Computed values

PdMn7 [Fm-3m] was studied in DFT-r2SCAN (remark: doubtful: the cells may be in different spin or electronic states, so their differences needn't come from the stated change), where its net magnetic moment equals 3.4 μB/atom.
Within r2SCAN+rVV10, WCu2Ni [P4/mmm] (fixed WRu2Ni cell) is found to have a net magnetic moment of 0.7 μB/atom.
B20 MnSi [P213] (+0.75% biaxial strain in the (001) plane) was studied in DFT (LDA), where its net magnetic moment equals 0.5 μB/atom. Measurements on unstrained MnSi (cubic B20, P213) find a saturation moment per atom of 0.2 μB (single crystal, SQUID magnetometry).
Within PBEsol+U, CsNdS2 [P63/mmc] (ε_biax = -3% in the (0001) plane) is found to have a net magnetic moment of 0.8 μB/atom.
Within DFT-PBEsol, VCo2Ga [Fm-3m] is found to have a net magnetic moment of 0.5 μB/atom. As measured, it has a saturation moment per atom of 0.487 μB (at 4.2 or 5 K).
Within r2SCAN+SOC, Co3AgC [Pm-3m] is found to have a net magnetic moment of 0.9 μB/atom.
FeRh2In [P4/mmm] (pressure: 6 GPa) was studied in DFT-PBEsol, where its net magnetic moment equals 1.0 μB/atom.
CrMn2Ni [P4/mmm] (+1.5% axial strain along [100] at fixed cross-section) was studied in DFT-PBEsol (remark: doubtful), where its net magnetic moment equals 1.1 μB/atom.